Computed values

Q: What does DFT-PBEsol give for Ti [Im-3m]?
A: The average volume per atom is 16.6 Å3/atom.
Measurements on it find a volume of 17.68 Å³/atom (298 K, diffraction).

Task: estimate the DFT-PBEsol result for sillimanite (Al2SiO5) [Pnma].
Answer: average volume per atom 10.5 Å3/atom
When it is measured, the volume is 10.35 Å³/atom (diffraction).

Task: estimate the PBE+U result for cubic perovskite SrTiO3.
Answer: average volume per atom 12.3 Å3/atom
Measurements on SrTiO3 (Pm-3m) find a volume of 11.91 Å³/atom (diffraction).

Task: estimate the DFT (LDA) result for CaSbBr [Fmmm].
Answer: average volume per atom 27.3 Å3/atom

Q: What does GFN1-xTB (tight binding) give for ε-CoSi (at 8 GPa)?
A: The average volume per atom is 11.1 Å3/atom.

Q: What does DFT-PBE give for Li4AuF5 [R-3m]?
A: The average volume per atom is 9.6 Å3/atom.

Task: estimate the DFT-PBE result for InAlTe3 [P63/mmc] (at 2 GPa).
Answer: average volume per atom 30.9 Å3/atom

Task: estimate the PET-OMAD-S (machine-learned potential) result for IrPt2PdSi4 [Pm].
Answer: average volume per atom 14.6 Å3/atom

Task: estimate the DFT-PBEsol result for MnZnTe2 [P-4m2].
Answer: average volume per atom 28.4 Å3/atom

Task: estimate the MACE-MPA-0 (machine-learned potential) result for Na4Au3 [Cmmm] (+0.5% biaxial strain in the (001) plane).
Answer: average volume per atom 22.3 Å3/atom

Q: What does MACE-MPA-0 (machine-learned potential) give for Sr2TiRuO6 [P4/mmm]?
A: The average volume per atom is 12.4 Å3/atom.

Q: What does DFT (r2SCAN) give for InGaAsSb [Pm]?
A: The average volume per atom is 28.8 Å3/atom.

Q: What does DFT-PBEsol give for In2GaP2As [Imm2]?
A: The average volume per atom is 24.4 Å3/atom.

Task: estimate the DFT-PBE result for Te-I.
Answer: average volume per atom 34.6 Å3/atom
Measurements on it find a volume of 33.77 Å³/atom (diffraction).

Q: What does DFT-PBEsol give for rocksalt ScN?
A: The average volume per atom is 11.2 Å3/atom.
In the lab, it shows a volume of 10.94 Å³/atom (diffraction).

Q: What does SevenNet-0+D3(BJ) (machine-learned potential) give for Sr2ZrTiO6 [Amm2]?
A: The average volume per atom is 13.5 Å3/atom.

Task: estimate the DFT (r2SCAN) result for Zn2SnGeO6 [C2/m].
Answer: average volume per atom 11.4 Å3/atom

Q: What does DFT-PBE give for rocksalt NaBr?
A: The average volume per atom is 27.4 Å3/atom.
In experiments on it, the volume is 26.64 Å³/atom (diffraction).

Q: What does DFT-PBEsol give for Pb2ZrNbO6 [P4/mmm] (started as P4/mmm)?
A: The average volume per atom is 13.7 Å3/atom.

Task: estimate the SevenNet-0 (machine-learned potential) result for CsMgCl3 [R-3m].
Answer: average volume per atom 28.8 Å3/atom

Task: estimate the GFN1-xTB (tight binding) result for CSi7 [Amm2] (+1.2% biaxial strain in the (100) plane).
Answer: average volume per atom 19.4 Å3/atom

Task: estimate the DFT-PBEsol result for ScTlS2 [P63/mmc] (+2% biaxial strain in the (10-10) plane).
Answer: average volume per atom 22.8 Å3/atom

Task: estimate the SevenNet-l3i5 (machine-learned potential) result for CaMg3O8 [R-3].
Answer: average volume per atom 10.6 Å3/atom

Q: What does WC give for CsLiClBr [R3m] (at 0.5 GPa)?
A: The average volume per atom is 28.5 Å3/atom.

Q: What does PET-OMAD-S (machine-learned potential) give for Zr3N4 [I-43d]?
A: The average volume per atom is 14.9 Å3/atom.

Q: What does DFT-PBEsol give for HfN [P63/mmc] (started as P63/mmc)?
A: The average volume per atom is 11.3 Å3/atom.
In experiments on HfN (Fm-3m), the volume is 11.53 Å³/atom (diffraction).

Q: What does DFT-PBE give for Li2LaPb [Fm-3m]?
A: The average volume per atom is 22.7 Å3/atom.

Task: estimate the DFT-PBEsol result for α-quartz GeO2 (+3% biaxial strain in the (0001) plane).
Answer: average volume per atom 14.3 Å3/atom
Experimentally, unstrained GeO2 (P3121) has a volume of 13.54 Å³/atom (298 K, diffraction).

Q: What does DFT-PBE give for ordered Mg0.5Cd0.5F2 [Cmmm] (+1% biaxial strain in the (001) plane)?
A: The average volume per atom is 13.7 Å3/atom.

Task: estimate the r2SCAN+D3(BJ) result for GaP [R-3m].
Answer: average volume per atom 20.4 Å3/atom
Experimentally, GaP (F-43m) has a volume of 20.24 Å³/atom (diffraction).

Task: estimate the DFT-PBE result for AlCo6Ge3Si3 [P-6m2] (at 3 GPa).
Answer: average volume per atom 12.3 Å3/atom

Task: estimate the rev-vdW-DF2 result for CuGaCl4 [Cmmm].
Answer: average volume per atom 21.2 Å3/atom
Measurements on CuGaCl4 (P-42c) find a volume of 24.90 Å³/atom (288 K, diffraction).